HISS predicts that triclinic VCr3Se3S3 (space group P1, No. 1) (remark: not the ground state) has a magnetization M of 1.10 μ_B/atom. DFT-PBEsol gives cubic MnCo2Sn (space group Fm-3m, No. 225) (-3% axial strain in the [110] direction) a calculated E_gap of 0.00 eV. DFT-PBEsol predicts that MgVO3 (space group Cmcm) (-2% uniaxial strain along [001]) has a maximum spin magnetic moment on a single atom of 0.753 μ_B, an E_strain of 3.373 meV per atom and an applied uniaxial stress (σ > 0 for tension) of -3.897 GPa. RS-DDH gives tetragonal MgZn2Se3 (space group I-4m2, No. 119) (-2% biaxial strain parallel to (001)) a calculated E_gap of 2.86 eV. r²SCAN+D3(BJ) gives tetragonal BaGa4 (space group I4/mmm, No. 139) a calculated E_gap of 0.00 eV. PET-OMAD-S (machine-learned potential) predicts that wurtzite MgO (space group P63mc, No. 186) has a mean κ_lat (T = 300 K) of 85.56 W/m·K, a 300 K lattice thermal conductivity (LTC) transverse to the c axis of 79.14 W/m·K, a c-axis component of the lattice thermal conductivity tensor at 300 K of 98.40 W/m·K and a lattice thermal conductivity (κ_xx + κ_yy + κ_zz)/3 at 300 K with one isotope per element of 93.39 W/m·K. Experimentally, MgO (Fm-3m) has a thermal conductivity of 37.7 W/(m K) (298 K) and a thermal conductivity of 40 W/(m K) (ceramic, 293 K, dense). Experimentally, MgO (cubic, Fm-3m) has a thermal conductivity of 37.7 W/(m K) (311 K). DFT (LDA) gives tetragonal NbRh (space group P4/mmm, No. 123) (strained +3.6% in shear between [100] and [001]) a DOS within ~0.2 eV of E_F of 0.833 states/eV per atom and a mean magnitude of the group velocity on the Fermi surface of 5.969 10⁵ m/s. PET-OMAD-S (machine-learned potential) predicts that orthorhombic MgZnO2 (space group Cmmm, No. 65) (-0.75% biaxial strain parallel to (001)) has a mean κ_lat (T = 300 K) of 23.71 W/m·K and a lattice thermal conductivity (κ_xx + κ_yy + κ_zz)/3 at 300 K with one isotope per element of 25.10 W/m·K. r²SCAN+D3(BJ) predicts that cubic LiTaO3 (space group Pm-3m, No. 221) has a mean clamped-ion dielectric constant of 4.676, an orientationally averaged refractive index in the long-wavelength limit of 2.163 and a double refraction (n_e − n_o) of 0.000. Experiment gives LiTaO3 (R3c) an electronic permittivity of 4.5 (single crystal, in the basal plane, 300 K, infrared reflectivity fit), a refractive index of 2.1834 (single crystal, at 600 nm) and a size of the birefringence of 0.006 (single crystal, at 589 nm). N12 gives rhombohedral Cd4MgSTe4 (space group R3m, No. 160) an average electron effective mass of 0.10 m_e. DFT (r2SCAN) predicts that TaPd2 (space group Immm) (-2.25% uniaxial strain along [001]) has a DOS within ~0.2 eV of E_F of 0.562 states/eV per atom, a mean magnitude of the group velocity on the Fermi surface of 5.469 10⁵ m/s, an E_strain of 6.325 meV per atom and an applied uniaxial stress (σ > 0 for tension) of -6.050 GPa. HSE12s predicts that Mg2CoSn (space group P63/mmc) has a lowest zone-center optical phonon frequency (negative if imaginary) of 85.35 1/cm. HSE06+D3(BJ) gives trigonal Mo3SnS7Te (space group P3m1, No. 156) (+0.5% axial strain in the [1-100] direction) a DOS within ~0.4 eV of E_F of 0.056 states/eV per atom, an E_strain of 0.287 meV per atom and an applied uniaxial stress (σ > 0 for tension) of 1.008 GPa. DFT-PBEsol predicts that tetragonal RuAl (space group P4/mmm, No. 123) has a total EPC strength λ of 0.358 and a mean free path of electrons at 300 K of 9.000 nm. DFT-PBEsol gives cubic VFeCoSn (space group F-43m, No. 216) (remark: without LO-TO splitting) a highest phonon wavenumber at q = 0 (without LO–TO splitting) of 240 1/cm. r²SCAN-L predicts that Y2SeH4 (space group R-3m) has an average volume per atom of 12.5 Å³ per atom. DFT-PBEsol gives tetragonal WPtRh (space group I4mm, No. 107) an elastic stiffness constant C13 of 214.8 GPa, an elastic stiffness constant C33 of 460.9 GPa, an elastic stiffness constant C44 of 157.5 GPa, an orientationally averaged unscreened plasma frequency of 6.573 eV, an unscreened plasma energy in the basal plane of 7.660 eV and a directionally averaged resistivity–mean free path product of 7.019 10⁻¹⁶ Ω m². LAK gives orthorhombic Rb2NaAgTiS4 (space group C222, No. 21) a ΔE_f of -1.38 eV atom⁻¹. r²SCAN+SOC predicts that kotulskite (PdTe) (space group P63/mmc) (-0.75% uniaxial strain along [0001]) has an average volume per atom of 21.7 Å³ per atom. Experimentally, unstrained PdTe (P63/mmc) has a volume of 21.17 Å³/atom (diffraction). r²SCAN+D3(BJ) gives monoclinic Br2ICl (space group C2/m, No. 12) (+1.5% biaxial strain parallel to (001)) (remark: doubtful: it relaxed to a cell whose proportions differ from the given one's by over 8%) an average volume per atom of 33.3 Å³ per atom. DFT (r2SCAN) predicts that tetragonal ScIn4N5 (space group I-4m2, No. 119) (remark: without LO-TO splitting) has a highest phonon wavenumber at q = 0 (without LO–TO splitting) of 627 1/cm. DFT (r2SCAN) predicts that tetragonal CaAuZn3 (space group I4mm, No. 107) has a DOS within ~0.2 eV of E_F of 0.439 states/eV per atom. CHGNet 0.3.0 (machine-learned potential) gives rock-salt InP (space group Fm-3m, No. 225) (+0.5% biaxial strain parallel to (110)) an average volume per atom of 21.3 Å³ per atom. In the lab, unstrained InP (F-43m) shows a volume of 25.41 Å³/atom (diffraction). DFT (LDA) predicts that tetragonal ZnCdS2 (space group P-4m2, No. 115) (remark: doubtful: it includes the strain energy of another functional's geometry) has a mixing energy relative to ZnS and CdS in the F-43m structure of 16.13 meV per atom.